Calculated properties

When SnNCl in P3m1 is calculated with PBE+D3, the calculated electronic band gap is 0.61 eV. When Mg3ZnO4 in No. 44 (+1% axial strain in the [100] direction) is calculated with GGA-PBEsol, the average volume per atom is 11.3 Å3/atom. When hcp elemental lithium (+2% axial strain in the [11-20] direction) is calculated with MEAM (force field), the average volume per atom is 21.4 Å3/atom. When unstrained Li (P63/mmc) is measured, the volume is 21.34 Å³/atom (78 K, diffraction). When HfS2 (hafnium(IV) sulfide) in No. 227 is calculated with HSE, the calculated electronic band gap is 1.25 eV. As measured, HfS2 (P-3m1) has a band gap of 1.96 eV. We ran GGA-PBEsol on an isolated sheet of FeCl2 (iron dichloride) and found that its formation energy is -0.77 eV per atom. When MgCo6P4 in No. 187 is calculated with LAK, the average volume per atom is 11.4 Å3/atom. Measurements on it find a volume of 11.62 Å³/atom (diffraction). We ran r²SCAN on CaIn in Pm-3m (remark: doubtful) and found that its DOS within ~0.2 eV of EF is 0.453 states/eV per atom. We ran GGA-PBEsol on Sr2ZrNbO6 in No. 123 (external pressure of 12 GPa) and found that its unit cell dimension a is 3.993 Å, its unit cell dimension c is 8.002 Å, its crystallographic density Dx is 5.927 g/cm³, its average distance from each atom to its closest neighbor is 2.151 Å, its smallest first-neighbour distance of zirconium is 1.996 Å and its d_max from Zr to its first coordination shell is 2.039 Å. When Ge3N4 (trigermanium tetranitride) in No. 220 is calculated with SevenNet-0 (machine-learned potential), the average volume per atom is 11.6 Å3/atom. We ran MACE-MPA-0 (machine-learned potential) on KRbGe2O3 in No. 166 and found that its average volume per atom is 20.8 Å3/atom. When MgPbS2 in No. 59 (+2% axial strain in the [100] direction) is calculated with GGA-PBEsol, the unit cell dimension a is 3.917 Å, the b-axis length is 5.679 Å, the unit cell dimension c is 7.887 Å, the crystallographic density Dx is 5.596 g/cm³, the average distance from each atom to its closest neighbor is 2.671 Å and the smallest first-neighbour distance of sulfur is 2.608 Å. When BaSr2Ru3O9 in No. 65 (-3% (100) biaxial strain) is calculated with GGA-PBE, the average volume per atom is 12.3 Å3/atom. When Pb2SnTiS6 in No. 6 is calculated with DFT-LDA (remark: doubtful: it includes the strain energy of another functional's geometry), the E − E(Pmm2) is -4.86 meV per atom. When rock-salt hafnium(IV) carbide in No. 225 is calculated with SevenNet-0 (machine-learned potential), the bulk modulus is 257 GPa. Experiment gives it a bulk modulus of 241 GPa (298 K). We ran optB88-vdW on CaPt2Cd in No. 225 (remark: doubtful) and found that its DOS within ~0.2 eV of EF is 0.433 states/eV per atom. When rock-salt stannous telluride in No. 225 (external pressure of 3 GPa) is calculated with GGA-PBEsol, the average volume per atom is 29.4 Å3/atom. When SnTe (Fm-3m) at ambient pressure is measured, the volume is 31.11 Å³/atom (diffraction). We ran PET-OMat-S (machine-learned potential) on B20 manganese silicide (+1.6% axial strain in the [111] direction) and found that its strain energy is 2.702 meV per atom and its uniaxial normal stress (compression negative) is 4.654 GPa. We ran GGA-PBE on α-bismuth(III) fluoride and found that its mh* (harmonic average over directions) is 1.920 mₑ. When HfZr2SiO8 in No. 21 is calculated with MACE-MPA-0 (machine-learned potential), the average volume per atom is 13.1 Å3/atom. When GeHf5N8 in No. 82 (-1% (001) biaxial strain) is calculated with GGA-PBE, the unit cell dimension a is 7.415 Å, the unit cell dimension c is 6.681 Å, the crystallographic density Dx is 9.738 g/cm³, the average distance from each atom to its closest neighbor is 1.989 Å, the smallest first-neighbour distance of nitrogen is 1.913 Å and the d_max from N to its first coordination shell is 2.229 Å. When Sc2In2Al3N7 in No. 8 is calculated with WC, the calculated minimum direct band gap is 2.402 eV. We ran PBE0@PBE on high quartz (silicon(IV) oxide) (+2% axial strain in the [11-20] direction) and found that its calculated electronic band gap is 8.10 eV. Experimentally, unstrained SiO2 (phase not stated) has a band gap of 9.0 eV (300 K). We ran PBEsol+D3(BJ) on MgSiN2 (magnesium silicon nitride) in No. 156 and found that its average volume per atom is 10.8 Å3/atom. We ran GGA-PBE on ScIn3Ga2N6 in No. 8 (remark: doubtful: it includes the strain energy of another functional's geometry) and found that its formation energy is -0.33 eV per atom.